We ran MACE-MPA-0 (machine-learned potential) on Ti4CuZn (space group P4/mmm) and found that its elastic constant C44 is 84.60 GPa, its Voigt-Reuss-Hill Poisson ratio ν_VRH is 0.332, its isotropic aggregate V_P is 5.761 km/s, its transverse wave speed c_T in a polycrystalline solid is 2.889 km/s and its elastic-constant Debye temperature T_D is 384.7 K.
We ran PET-OMat-S (machine-learned potential) on Co4Fe (space group R-3m, #166) and found that its elastic constant C44 is 46.94 GPa, its Voigt-Reuss-Hill Poisson ratio ν_VRH is 0.335, its isotropic aggregate V_P is 5.353 km/s, its transverse wave speed c_T in a polycrystalline solid is 2.669 km/s and its elastic-constant Debye temperature T_D is 400.4 K.
We ran MACE-MPA-0 (machine-learned potential) on NbTi2Sb (space group P4/mmm, #123) and found that its elastic constant C44 is 56.38 GPa, its Voigt-Reuss-Hill Poisson ratio ν_VRH is 0.332, its isotropic aggregate V_P is 5.406 km/s, its transverse wave speed c_T in a polycrystalline solid is 2.711 km/s and its elastic-constant Debye temperature T_D is 343.3 K.
When GaRh3CaGe (space group P-6m2, #187) is calculated with HSE06, the elastic constant C44 is 86.24 GPa, the Voigt-Reuss-Hill Poisson ratio ν_VRH is 0.269, the isotropic aggregate V_P is 5.610 km/s, the transverse wave speed c_T in a polycrystalline solid is 3.153 km/s and the elastic-constant Debye temperature T_D is 405.7 K.
When K2CsBr3 (space group P-3m1, #164) is calculated with SevenNet-l3i5 (machine-learned potential), the elastic constant C44 is 8.32 GPa, the Voigt-Reuss-Hill Poisson ratio ν_VRH is 0.299, the isotropic aggregate V_P is 2.559 km/s, the transverse wave speed c_T in a polycrystalline solid is 1.371 km/s and the elastic-constant Debye temperature T_D is 131.3 K.
We ran PET-OMAD-S (machine-learned potential) on AlCa2Sr (space group P4mm, #99) and found that its elastic constant C44 is 18.29 GPa, its Voigt-Reuss-Hill Poisson ratio ν_VRH is 0.261, its isotropic aggregate V_P is 4.013 km/s, its transverse wave speed c_T in a polycrystalline solid is 2.283 km/s and its elastic-constant Debye temperature T_D is 230.9 K.
We ran PBEsol on In2PSb (space group R3m, #160) and found that its elastic constant C44 is 21.18 GPa, its Voigt-Reuss-Hill Poisson ratio ν_VRH is 0.300, its Vickers hardness (empirical model) is 3.582 GPa, its isotropic aggregate V_P is 3.951 km/s, its transverse wave speed c_T in a polycrystalline solid is 2.111 km/s and its elastic-constant Debye temperature T_D is 226.4 K.
When Au3AgPd4 (space group R-3m, #166) is calculated with EAM (force field), the elastic constant C44 is 34.82 GPa, the highest zone-center phonon frequency of the computed cell is 194.6 1/cm, the ΔE_mix vs. R-3m PdAg and R-3m PdAu is -3.678 meV per atom, the Voigt-Reuss-Hill Poisson ratio ν_VRH is 0.397, the isotropic aggregate V_P is 3.883 km/s and the transverse wave speed c_T in a polycrystalline solid is 1.607 km/s.
We ran HSEsol+SOC on GaCuPdIr (space group F-43m, #216) and found that its elastic constant C44 is 117.9 GPa, its Voigt-Reuss-Hill Poisson ratio ν_VRH is 0.339, its isotropic aggregate V_P is 4.942 km/s, its transverse wave speed c_T in a polycrystalline solid is 2.440 km/s and its elastic-constant Debye temperature T_D is 345.5 K.
We ran PET-OMAD-S (machine-learned potential) on BiAg3S4 (space group I-42m, #121) and found that its elastic constant C44 is 15.64 GPa, its Voigt-Reuss-Hill Poisson ratio ν_VRH is 0.423, its isotropic aggregate V_P is 3.571 km/s, its transverse wave speed c_T in a polycrystalline solid is 1.304 km/s and its elastic-constant Debye temperature T_D is 152.8 K.
When Pd2CoCr (space group P4/mmm, #123) is calculated with MACE-MPA-0 (machine-learned potential), the elastic constant C44 is 113.4 GPa, the Voigt-Reuss-Hill Poisson ratio ν_VRH is 0.269, the isotropic aggregate V_P is 5.432 km/s, the transverse wave speed c_T in a polycrystalline solid is 3.055 km/s and the elastic-constant Debye temperature T_D is 419.7 K.
We ran PET-MAD-S 1.6 (machine-learned potential) on Cd8SeTe7 (space group P-42m, #111) and found that its elastic constant C44 is 18.19 GPa, its Voigt-Reuss-Hill Poisson ratio ν_VRH is 0.355, its isotropic aggregate V_P is 3.128 km/s, its transverse wave speed c_T in a polycrystalline solid is 1.484 km/s and its elastic-constant Debye temperature T_D is 152.8 K.
We ran PET-OMAD-S (machine-learned potential) on CdHgZn3Te5 (space group R3m) and found that its elastic constant C44 is 15.35 GPa, its Voigt-Reuss-Hill Poisson ratio ν_VRH is 0.325, its isotropic aggregate V_P is 3.295 km/s, its transverse wave speed c_T in a polycrystalline solid is 1.679 km/s and its elastic-constant Debye temperature T_D is 179.2 K.
When Ti6SiSn2 (space group P-62m, #189) is calculated with PET-MAD-S 1.6 (machine-learned potential), the elastic constant C44 is 71.98 GPa, the Voigt-Reuss-Hill Poisson ratio ν_VRH is 0.316, the isotropic aggregate V_P is 5.498 km/s, the transverse wave speed c_T in a polycrystalline solid is 2.852 km/s and the elastic-constant Debye temperature T_D is 363.1 K.
We ran PET-MAD-S 1.6 (machine-learned potential) on Al2In4PSb5 (space group P3m1, #156) and found that its elastic constant C44 is 18.93 GPa, its Voigt-Reuss-Hill Poisson ratio ν_VRH is 0.292, its Vickers hardness (empirical model) is 3.495 GPa, its isotropic aggregate V_P is 3.944 km/s, its transverse wave speed c_T in a polycrystalline solid is 2.136 km/s and its elastic-constant Debye temperature T_D is 224.8 K.
When BiAlZnTe (space group R3m, #160) is calculated with PET-OMat-S (machine-learned potential), the elastic constant C44 is 21.96 GPa, the Voigt-Reuss-Hill Poisson ratio ν_VRH is 0.251, the isotropic aggregate V_P is 3.582 km/s, the transverse wave speed c_T in a polycrystalline solid is 2.066 km/s and the elastic-constant Debye temperature T_D is 215.7 K.
When AlHg2CuTe4 (space group I-42m, #121) is calculated with PBEsol, the elastic constant C44 is 25.70 GPa, the Voigt-Reuss-Hill Poisson ratio ν_VRH is 0.333, the isotropic aggregate V_P is 3.273 km/s, the transverse wave speed c_T in a polycrystalline solid is 1.637 km/s and the elastic-constant Debye temperature T_D is 175.2 K.
We ran MACE-MPA-0 (machine-learned potential) on LaZnSi (space group I-4m2) and found that its elastic constant C44 is 54.62 GPa, its Voigt-Reuss-Hill Poisson ratio ν_VRH is 0.206, its isotropic aggregate V_P is 4.893 km/s, its transverse wave speed c_T in a polycrystalline solid is 2.977 km/s and its elastic-constant Debye temperature T_D is 347.1 K.
We ran PET-OMAD-S (machine-learned potential) on TlSr2NaCl6 (space group R3, #146) and found that its elastic constant C44 is 9.25 GPa, its Voigt-Reuss-Hill Poisson ratio ν_VRH is 0.367, its isotropic aggregate V_P is 3.085 km/s, its transverse wave speed c_T in a polycrystalline solid is 1.412 km/s and its elastic-constant Debye temperature T_D is 151.2 K.
We ran PET-OMAD-S (machine-learned potential) on In4NAs2Bi (space group R3m, #160) and found that its elastic constant C44 is 13.20 GPa, its Voigt-Reuss-Hill Poisson ratio ν_VRH is 0.377, its isotropic aggregate V_P is 3.343 km/s, its transverse wave speed c_T in a polycrystalline solid is 1.485 km/s and its elastic-constant Debye temperature T_D is 166.9 K.
When RbLi5Bi2 (space group P3m1) is calculated with PBEsol, the elastic constant C44 is 4.11 GPa and the Voigt-Reuss-Hill Poisson ratio ν_VRH is 0.254.
When Cr3Co4Ge2 (space group P-3m1) is calculated with PET-OMat-S (machine-learned potential), the elastic constant C44 is 54.47 GPa, the Voigt-Reuss-Hill Poisson ratio ν_VRH is 0.354, the isotropic aggregate V_P is 5.442 km/s, the transverse wave speed c_T in a polycrystalline solid is 2.585 km/s and the elastic-constant Debye temperature T_D is 379.6 K.
When SnCaBeSiP4 (space group I-4, #82) is calculated with PET-MAD-S 1.6 (machine-learned potential), the elastic constant C44 is 10.29 GPa and the Voigt-Reuss-Hill Poisson ratio ν_VRH is 0.402.
When Sc2RuAl (space group Fm-3m) is calculated with PBEsol, the elastic constant C44 is 54.75 GPa, the Voigt-Reuss-Hill Poisson ratio ν_VRH is 0.342, the isotropic aggregate V_P is 5.809 km/s, the transverse wave speed c_T in a polycrystalline solid is 2.845 km/s and the elastic-constant Debye temperature T_D is 367.8 K.
We ran PET-OMAD-S (machine-learned potential) on In3Ti (space group I4/mmm, #139) and found that its elastic constant C44 is 41.05 GPa, its Voigt-Reuss-Hill Poisson ratio ν_VRH is 0.273, its isotropic aggregate V_P is 4.207 km/s, its transverse wave speed c_T in a polycrystalline solid is 2.351 km/s and its elastic-constant Debye temperature T_D is 284.9 K.
When Bi2O2Te (space group I4/mmm) is calculated with r²SCAN, the elastic constant C44 is 23.82 GPa, the Voigt-Reuss-Hill Poisson ratio ν_VRH is 0.307, the isotropic aggregate V_P is 3.677 km/s, the transverse wave speed c_T in a polycrystalline solid is 1.940 km/s and the elastic-constant Debye temperature T_D is 236.4 K.
We ran PET-OMat-S (machine-learned potential) on Rh2TiGe2 (space group I4/mmm, #139) and found that its elastic constant C44 is 8.70 GPa, its Voigt-Reuss-Hill Poisson ratio ν_VRH is 0.414, its isotropic aggregate V_P is 4.750 km/s, its transverse wave speed c_T in a polycrystalline solid is 1.816 km/s and its elastic-constant Debye temperature T_D is 242.0 K.
When MgCd2HgSe4 (space group I-42m) is calculated with PET-OMAD-S (machine-learned potential), the elastic constant C44 is 20.66 GPa, the Voigt-Reuss-Hill Poisson ratio ν_VRH is 0.370, the isotropic aggregate V_P is 3.442 km/s, the transverse wave speed c_T in a polycrystalline solid is 1.563 km/s and the elastic-constant Debye temperature T_D is 173.3 K.
When AlCaSr2 (space group P4mm, #99) is calculated with SevenNet-0 (machine-learned potential) (remark: doubtful: it relaxed to a cell whose proportions differ from the given one's by over 8%), the elastic constant C44 is 6.09 GPa, the Voigt-Reuss-Hill Poisson ratio ν_VRH is 0.309, the isotropic aggregate V_P is 3.188 km/s, the transverse wave speed c_T in a polycrystalline solid is 1.677 km/s and the elastic-constant Debye temperature T_D is 163.3 K.
Experimentally, YVO4 (I41/amd) has a C44 of 48.2 GPa (zircon, 300 K, ultrasonic). Experimentally, YVO4 (I41/amd) has a Poisson's ratio of 0.33 (single crystal, Nd-doped). We ran r²SCAN on zircon-type yttrium vanadate and found that its elastic constant C44 is 49.98 GPa, its highest zone-center phonon frequency of the computed cell is 914.9 1/cm, its Voigt-Reuss-Hill Poisson ratio ν_VRH is 0.332, its isotropic aggregate V_P is 7.075 km/s, its transverse wave speed c_T in a polycrystalline solid is 3.552 km/s and its elastic-constant Debye temperature T_D is 500.1 K.
When Al5AsSb4 (space group R3m, #160) is calculated with PET-OMAD-S (machine-learned potential), the elastic constant C44 is 26.17 GPa, the Voigt-Reuss-Hill Poisson ratio ν_VRH is 0.268, the Vickers hardness (empirical model) is 4.431 GPa, the isotropic aggregate V_P is 4.718 km/s, the transverse wave speed c_T in a polycrystalline solid is 2.657 km/s and the elastic-constant Debye temperature T_D is 290.4 K.
When Sc8Zr2ZnIn (space group I4/mmm) is calculated with MACE-MPA-0 (machine-learned potential), the elastic constant C44 is 49.91 GPa, the Voigt-Reuss-Hill Poisson ratio ν_VRH is 0.248, the isotropic aggregate V_P is 4.797 km/s, the transverse wave speed c_T in a polycrystalline solid is 2.778 km/s and the elastic-constant Debye temperature T_D is 321.1 K.